Computed values

When C8H20Cl4Se2Sn (P21/c) is measured, a = 7.124, b = 11.536, c = 10.243 Å (single crystal, 120 K, single-crystal X-ray diffraction, on the paper's own axes). r²SCAN+D3(BJ) gives C₈H₂₀Cl₄Se₂Sn [P2₁/c] (at a pressure of 2 GPa) a lattice parameter along the a axis of 6.746 Å, a lattice constant b of 11.01 Å, a unit-cell parameter c of 9.874 Å, a mass density of 2.441 g/cm^3, a ⟨dNN⟩ of 1.331 Å and a minimum first-shell distance around Se of 1.956 Å.

GGA-PBEsol predicts that FeHf₂Mn₃ [R-3m] has a magnetic moment per atom of 0.54 Bohr magnetons per atom.

GGA-PBEsol gives Au₂InSb [P2₁/m] (ordering with P21/m symmetry, 60% of pairs unlike) (remark: doubtful) an energy per atom referenced to the Pm atomic arrangement of 5.049 meV per atom.

r²SCAN predicts that Mg₄Sr₃Y [P4/mmm] has an electronic density of states near the Fermi level (within about 0.2 eV) of 0.895 states/eV per atom, a polycrystalline shear modulus in the Voigt-Reuss-Hill approximation of 15.27 GPa, a polycrystalline Young's modulus (Hill) of 37.95 GPa, an elastic stiffness constant C11 of 34.75 GPa, an elastic stiffness constant C12 of 20.20 GPa and an elastic stiffness constant C13 of 19.22 GPa.

HSE12s predicts that Fe2Co [P-3m1] (+2.4% biaxial strain in the (0001) plane, other dimensions held) has an electronic density of states near the Fermi level (within about 0.2 eV) of 0.367 states/eV per atom, a spin polarisation near the Fermi level of -45.11 % and a max. atomic spin moment ms of 3.224 μ_B.

r²SCAN predicts that CCrN₂Ti₂ [Fmm2] (at a pressure of 4 GPa) has a magnetic moment per atom of 0.00 Bohr magnetons per atom.

r²SCAN+rVV10 gives Br₂PdS₆ [P-1] (under uniaxial strain of -1% in the [001] direction) (remark: doubtful) a directional harmonic mean hole mass ⟨1/mh*⟩⁻¹ of 1.272 m_0.

HSE gives AlAs₈Ga₄In₃ [Pm] ((010)-plane biaxial strain: +2%) a theoretical Eg (direct) of 0.413 eV.

LDA gives AsZn₄ [Pm-3m] a cell volume per atom of 21.2 A^3/atom.

PET-OMAD-S (machine-learned potential) gives CuS₃SnY [P2₁/m] ((001)-plane biaxial strain: +3%) an E_strained − E_unstrained of 8.490 meV per atom and an average of the two in-plane principal stresses (tension taken as positive) of 2.094 GPa.

HSE predicts that AgS₃SnTl [Cmcm] has a strong-absorption onset (α = 10 μm⁻¹) of 2.157 eV, an optical reflectance for 589 nm light of 34.38 %, a refractive index at a wavelength of 589 nm of 3.789, a k (589 nm) of 0.404, a refractive index at a wavelength of 193 nm of 1.557 and a k (193 nm) of 1.931.

rev-vdW-DF2 gives ZnAs2Te [R3m] (+1% biaxial strain in the (0001) plane) (remark: doubtful) an electron effective mass m* of 0.21 m_0.

r²SCAN+D3(BJ) predicts that C₈H₇BrO₂ [P-1] ((001)-plane biaxial strain: +2%) has an E_strained − E_unstrained of 0.400 meV per atom and an average of the two in-plane principal stresses (tension taken as positive) of 0.222 GPa.

r²SCAN predicts that Cd₂Eu [Imma] has an electronic density of states near the Fermi level (within about 0.4 eV) of 1.850 states/eV per atom, a spin polarisation near the Fermi level of 71.61 % and a max. atomic spin moment ms of 6.534 μ_B.

HSE predicts that Al₂Ga₂S₅Se [C2] ((001)-plane biaxial strain: -0.75%) has a longest Se–neighbour distance in the first coordination sphere of 2.559 Å and a lattice strain Δd/d0 of the (001) planes of 0.463 %.

HSE06+D3(BJ) gives O₃Se [P-42₁c] a theoretical energy band gap of 4.36 eV.